Calculated properties

With DFT-r2SCAN, we obtain for CoNi3Pt2 intermetallic in P2/c, monoclinic a largest atomic moment of 2.09 μB, a magnetisation of 0.80 T, a size of the spin polarisation at Fermi level of 66 % and a lead of parallel spins over the best other order of 21 meV per magnetic atom. With HSEsol, we obtain for corundum-type Ti2O3 in R-3c, rhombohedral a largest atomic moment of 0.51 μB and a magnetisation of 0.00 T. Calculations on Ba7Zn2Bi intermetallic in P1, triclinic with DFT-r2SCAN yield a largest atomic moment of 0.36 μB, a magnetisation of 0.00 T, a size of the spin polarisation at Fermi level of 18 % and a lead of parallel spins over the best other order of -82 meV per magnetic atom. With DFT-r2SCAN, we obtain for UAuSn intermetallic in P63mc, hexagonal a largest atomic moment of 2.69 μB, a magnetisation of 0.00 T, a size of the spin polarisation at Fermi level of 0.00 % and a lead of parallel spins over the best other order of -24 meV per magnetic atom. Experiment gives UAuSn (alloy, P63/mmc) an ordered moment of 1.1 μB (for U, neutron powder diffraction). Calculations on the strontium ruthenium oxide Sr2Ru3O8 in C2/m, monoclinic with DFT-r2SCAN yield a largest atomic moment of 1.06 μB, a magnetisation of 0.00 T and a lead of parallel spins over the best other order of -75 meV per magnetic atom. Calculations on Mn8Co6Si4Bi5 in Cmmm, orthorhombic with DFT-r2SCAN yield a largest atomic moment of 3.82 μB, a magnetisation of 0.00 T, a size of the spin polarisation at Fermi level of 0.00 % and a lead of parallel spins over the best other order of -16 meV per magnetic atom. Calculations on SrVTeO6 in P312, trigonal with DFT-r2SCAN yield a largest atomic moment of 0.78 μB, a magnetisation of 0.00 T and a lead of parallel spins over the best other order of -7 meV per magnetic atom. With DFT-r2SCAN, we obtain for Mn2CoAl intermetallic in F-43m, cubic a largest atomic moment of 3.37 μB, a magnetisation of 0.46 T, a size of the spin polarisation at Fermi level of 71 % and a lead of parallel spins over the best other order of -109 meV per magnetic atom. Experimentally, Mn2CoAl (F-43m) has a saturation moment per atom of 0.4825 μB (polycrystal, spontaneous magnetisation from isotherms at 2 K up to 10 T). Calculations on the cerium bismuth oxide Ce3BiO4 in P4/mmm, tetragonal with revTPSS (remark: the magnetic order is undecided) yield a largest atomic moment of 0.51 μB, a magnetisation of 0.13 T, a size of the spin polarisation at Fermi level of 86 % and a lead of parallel spins over the best other order of 0.0 meV per magnetic atom. With DFT-r2SCAN, we obtain for Ba7Hf4Nb2O18N in I4/mmm, tetragonal a largest atomic moment of 0.16 μB, a magnetisation of 0.02 T, a size of the spin polarisation at Fermi level of 22 % and a lead of parallel spins over the best other order of 10 meV per magnetic atom. Calculations on the yttrium silicide Y5Si4 in Pnma, orthorhombic with DFT-r2SCAN (remark: the magnetic order is undecided) yield a largest atomic moment of 0.26 μB, a magnetisation of 0.13 T, a size of the spin polarisation at Fermi level of 8 % and a lead of parallel spins over the best other order of 3 meV per magnetic atom. Calculations on the yttrium copper tantalum oxide Y7Cu16TaO32 in C2, monoclinic with r²SCANh (remark: the magnetic order is undecided) yield a largest atomic moment of 0.67 μB, a magnetisation of 0.00 T and a lead of parallel spins over the best other order of -1 meV per magnetic atom. With DFT-r2SCAN, we obtain for Mn2Co intermetallic in I4/mmm, tetragonal a largest atomic moment of 3.41 μB, a magnetisation of 0.00 T, a size of the spin polarisation at Fermi level of 0.00 % and a lead of parallel spins over the best other order of -180 meV per magnetic atom. With DFT-r2SCAN, we obtain for Cs20ReAs3S16F8 in Amm2, orthorhombic (remark: the magnetic order is undecided) a largest atomic moment of 0.90 μB, a magnetisation of 0.01 T and a lead of parallel spins over the best other order of 0.0 meV per magnetic atom. With r²SCAN+rVV10, we obtain for CsBa6Ru2Ir3O18 in C2/m, monoclinic a largest atomic moment of 1.31 μB and a magnetisation of 0.05 T. Calculations on the iron vanadium oxide FeVO4 in P-43m, cubic with DFT-r2SCAN yield a largest atomic moment of 3.66 μB, a magnetisation of 0.00 T and a lead of parallel spins over the best other order of -33 meV per magnetic atom. In the lab, FeVO4 (P-1) shows an ordered moment of 4.51 μB (for Fe, the largest of three sites, along the ellipse's major axis, at 2 K, by neutron diffraction). Calculations on the scandium cobalt iridium silicide Sc2CoIrSi2 in Pmc21, orthorhombic with DFT-r2SCAN (remark: the magnetic order is undecided) yield a largest atomic moment of 0.60 μB, a magnetisation of 0.00 T, a size of the spin polarisation at Fermi level of 0.00 % and a lead of parallel spins over the best other order of -4 meV per magnetic atom. With DFT-r2SCAN, we obtain for the aluminum vanadium oxide Al2V4O9 in P-3c1, trigonal (remark: the magnetic order is undecided) a largest atomic moment of 1.49 μB and a magnetisation of 0.00 T. Calculations on Ni20Pt9 in P-3 with DFT-r2SCAN (remark: the magnetic order is undecided) yield a largest atomic moment of 0.84 μB, a magnetisation of 0.56 T, a size of the spin polarisation at Fermi level of 60 % and a lead of parallel spins over the best other order of 1 meV per magnetic atom. Calculations on the gadolinium iridium telluride Gd2IrTe in Pnma, orthorhombic with r²SCAN+rVV10 yield a largest atomic moment of 7.09 μB, a magnetisation of 0.00 T, a size of the spin polarisation at Fermi level of 0.00 % and a lead of parallel spins over the best other order of -5 meV per magnetic atom. With DFT-HSE06, we obtain for the gallium chromium oxide GaCr3O6 in I41/amd, tetragonal a largest atomic moment of 2.37 μB, a magnetisation of 0.00 T and a lead of parallel spins over the best other order of -36 meV per magnetic atom. Calculations on NiBe in Pm-3m with DFT-r2SCAN (remark: the magnetic order is undecided) yield a largest atomic moment of 0.08 μB, a magnetisation of 0.05 T and a size of the spin polarisation at Fermi level of 31 %. Calculations on FeCo11 intermetallic in P-3m1, trigonal with DFT-r2SCAN yield a largest atomic moment of 2.94 μB, a magnetisation of 2.03 T, a size of the spin polarisation at Fermi level of 57 % and a lead of parallel spins over the best other order of 125 meV per magnetic atom. Calculations on the gadolinium bismuth oxide Gd13Bi3O24 in Pm, monoclinic with DFT-r2SCAN (remark: the magnetic order is undecided) yield a largest atomic moment of 6.86 μB, a magnetisation of 0.14 T and a lead of parallel spins over the best other order of -3.9 meV per magnetic atom. With DFT-HSE06, we obtain for the scandium chromium oxide ScCrO3 in R-3, rhombohedral a largest atomic moment of 2.46 μB, a magnetisation of 0.00 T and a lead of parallel spins over the best other order of -15 meV per magnetic atom. As measured, ScCrO3 (Pnma) has an ordered moment of 2.7 μB (for Cr, at 1.5 K, by neutron diffraction, on a powder). Calculations on Mg11Mo12O48 in P-1 with r²SCAN+U (remark: the magnetic order is undecided) yield a largest atomic moment of 0.45 μB, a magnetisation of 0.00 T and a lead of parallel spins over the best other order of -1 meV per magnetic atom. Calculations on Ag7MnTiV7O8F32 in P1, triclinic with DFT-r2SCAN (remark: the magnetic order is undecided) yield a largest atomic moment of 4.06 μB, a magnetisation of 0.08 T and a lead of parallel spins over the best other order of 0.0 meV per magnetic atom. Calculations on CeCoSn2 intermetallic in P21/m, monoclinic with DFT-r2SCAN yield a largest atomic moment of 1.26 μB, a magnetisation of 0.00 T and a size of the spin polarisation at Fermi level of 0.00 %. With HSE06+D3, we obtain for the bismuth copper fluoride BiCuF8 in P-1, triclinic a largest atomic moment of 1.29 μB, a magnetisation of 0.00 T and a lead of parallel spins over the best other order of -106 meV per magnetic atom. Calculations on Mo3O8 in C2/m with r²SCAN+U yield a largest atomic moment of 1.03 μB, a magnetisation of 0.00 T and a lead of parallel spins over the best other order of -23 meV per magnetic atom. Calculations on the zirconium vanadium silicide ZrVSi in Pnma, orthorhombic with DFT-r2SCAN yield a largest atomic moment of 0.69 μB, a magnetisation of 0.00 T, a size of the spin polarisation at Fermi level of 0.00 % and a lead of parallel spins over the best other order of -5 meV per magnetic atom. Calculations on NdCoGa intermetallic in Pnma, orthorhombic with DFT-r2SCAN (remark: 4f moments left out) yield a largest atomic moment of 1.54 μB, a magnetisation of 0.00 T, a size of the spin polarisation at Fermi level of 0.00 % and a lead of parallel spins over the best other order of -56 meV per magnetic atom.